| compound | space group | system | experiment | method | result |
|---|---|---|---|---|---|
| hexagonal CuRu3 | P-6m2, #187 | - | - | MACE-MPA-0 (machine-learned potential) | C44 96.91 GPa; Poisson's ratio (Hill) 0.292; isotropic aggregate VP 6.111 km/s; transverse wave speed cT in a polycrystalline solid 3.312 km/s; θD^el 461.6 K |
| cubic LuZnSn | F-43m, #216 | - | - | GGA-PBEsol | C44 21.73 GPa; Poisson's ratio (Hill) 0.325; isotropic aggregate VP 3.411 km/s; transverse wave speed cT in a polycrystalline solid 1.736 km/s; θD^el 206.2 K |
| rock-salt LaTe | - | - | - | GGA-PBEsol | C44 7.75 GPa; Poisson's ratio (Hill) 0.335 |
| cubic Pb2Si | Fm-3m, #225 | - | - | GGA-PBEsol | C44 3.81 GPa; Poisson's ratio (Hill) 0.435; isotropic aggregate VP 2.542 km/s; transverse wave speed cT in a polycrystalline solid 0.859 km/s; θD^el 95.31 K |
| 3R-CuInO2 | - | - | - | GGA-PBEsol | C44 17.58 GPa; highest Γ-point phonon frequency of the simulation cell 655.7 1/cm; Poisson's ratio (Hill) 0.375; isotropic aggregate VP 5.361 km/s; transverse wave speed cT in a polycrystalline solid 2.397 km/s; θD^el 336.6 K |
| LuAg2 | I4/mmm | - | - | PET-OMAD-S (machine-learned potential) | C44 42.57 GPa; Poisson's ratio (Hill) 0.328 |
| cubic Li2AuGe | F-43m, #216 | - | - | GGA-PBEsol | C44 66.58 GPa; Poisson's ratio (Hill) 0.287 |
| 3R-CuAlO2 | - | external pressure of 4 GPa | - | PET-OMAD-S (machine-learned potential) | C44 30.96 GPa; Poisson's ratio (Hill) 0.326; isotropic aggregate VP 7.566 km/s; transverse wave speed cT in a polycrystalline solid 3.847 km/s; θD^el 601.8 K |
| trigonal YAlN2 | P3m1, #156 | - | - | PET-OMAD-S (machine-learned potential) | C44 14.16 GPa; Poisson's ratio (Hill) 0.404; isotropic aggregate VP 6.155 km/s; transverse wave speed cT in a polycrystalline solid 2.473 km/s; θD^el 345.2 K |
| tetragonal TiSnS4 | I-4, #82 | - | - | PET-OMAD-S (machine-learned potential) | C44 13.13 GPa; Poisson's ratio (Hill) 0.228; isotropic aggregate VP 2.785 km/s; transverse wave speed cT in a polycrystalline solid 1.653 km/s; θD^el 184.8 K |
| γ-TiAl | P4/mmm, #123 | external pressure of 8 GPa | TiAl (γ, P4/mmm) at ambient pressure: Poisson's ratio = 0.238 | PET-OMAD-S (machine-learned potential) | C44 132.4 GPa; Poisson's ratio (Hill) 0.275; isotropic aggregate VP 7.426 km/s; transverse wave speed cT in a polycrystalline solid 4.136 km/s; θD^el 558.8 K |
| NiAs-type PtBi | P63/mmc | - | Debye temperature = 158 K (from the low-temperature heat capacity, on a single crystal) | PET-OMAD-S (machine-learned potential) | C44 30.40 GPa; Poisson's ratio (Hill) 0.371; isotropic aggregate VP 3.197 km/s; transverse wave speed cT in a polycrystalline solid 1.449 km/s; θD^el 172.1 K |
| tetragonal SrCu2Se2 | I4/mmm, #139 | - | - | PET-OMAD-S (machine-learned potential) | C44 16.36 GPa; Poisson's ratio (Hill) 0.328; isotropic aggregate VP 3.851 km/s; transverse wave speed cT in a polycrystalline solid 1.948 km/s; θD^el 242.0 K |
| full-Heusler HfNi2Sn | Fm-3m | - | Debye temperature = 280 K (calorimetric, low-temperature specific heat) | GGA-PBEsol | C44 83.23 GPa; Poisson's ratio (Hill) 0.355; isotropic aggregate VP 4.607 km/s; transverse wave speed cT in a polycrystalline solid 2.183 km/s; θD^el 297.6 K |
| AgCuAl2 | P3m1 | - | - | PET-MAD-S 1.6 (machine-learned potential) | C44 39.02 GPa; Poisson's ratio (Hill) 0.326; isotropic aggregate VP 4.916 km/s; transverse wave speed cT in a polycrystalline solid 2.498 km/s; θD^el 337.1 K |
| 2H graphite (C) | - | - | C44 = 4.5 GPa (graphite, single crystal, 293 K), Poisson's ratio = 0.31 (graphite, polycrystal, 298 K, isotropic graphite, extrapolated to zero porosity) | rev-vdW-DF2 | C44 5.11 GPa; Poisson's ratio (Hill) 0.207 |
| cubic NbRh3 | Pm-3m, #221 | - | - | GGA-PBEsol | C44 201.7 GPa; Drude plasma energy ħω_p averaged over directions 5.689 eV; ρ × λ (directional average) 9.379 10⁻¹⁶ Ω m²; Poisson's ratio (Hill) 0.256; isotropic aggregate VP 6.544 km/s; transverse wave speed cT in a polycrystalline solid 3.747 km/s |
| rhombohedral SnSi3 | R3m, #160 | - | - | PET-OMAD-S (machine-learned potential) | C44 30.28 GPa; Poisson's ratio (Hill) 0.287; Vickers hardness (empirical model) 5.202 GPa; isotropic aggregate VP 5.648 km/s; transverse wave speed cT in a polycrystalline solid 3.084 km/s; θD^el 358.7 K |
| tetragonal In2GaAlAs4 | P-42m, #111 | - | - | PET-OMAD-S (machine-learned potential) | C44 37.50 GPa; Poisson's ratio (Hill) 0.290; Vickers hardness (empirical model) 4.344 GPa; isotropic aggregate VP 4.364 km/s; transverse wave speed cT in a polycrystalline solid 2.373 km/s; θD^el 268.0 K |
| tetragonal IrHg2 | P4/mmm, #123 | - | - | PET-OMAD-S (machine-learned potential) | C44 68.82 GPa; Poisson's ratio (Hill) 0.325; isotropic aggregate VP 3.514 km/s; transverse wave speed cT in a polycrystalline solid 1.788 km/s; θD^el 216.7 K |
| tetragonal GaAl2NAs2 | I-4m2, #119 | - | - | PET-OMAD-S (machine-learned potential) | C44 60.16 GPa; Poisson's ratio (Hill) 0.285; Vickers hardness (empirical model) 6.890 GPa; isotropic aggregate VP 5.810 km/s; transverse wave speed cT in a polycrystalline solid 3.185 km/s; θD^el 405.7 K |
| B2 RuTi | - | - | - | r²SCAN | C44 93.74 GPa; Drude plasma energy ħω_p averaged over directions 4.712 eV; ρ × λ (directional average) 16.57 10⁻¹⁶ Ω m²; Poisson's ratio (Hill) 0.279; isotropic aggregate VP 6.737 km/s; transverse wave speed cT in a polycrystalline solid 3.731 km/s |
| cubic MgHg | Pm-3m, #221 | - | - | GGA-PBEsol | C44 25.16 GPa; Poisson's ratio (Hill) 0.382; isotropic aggregate VP 2.862 km/s; transverse wave speed cT in a polycrystalline solid 1.250 km/s; θD^el 154.0 K |
| tetragonal PbTiS3 | P4mm, #99 | - | - | GGA-PBEsol | C44 10.26 GPa; Poisson's ratio (Hill) 0.317; isotropic aggregate VP 3.140 km/s; transverse wave speed cT in a polycrystalline solid 1.625 km/s; θD^el 190.7 K |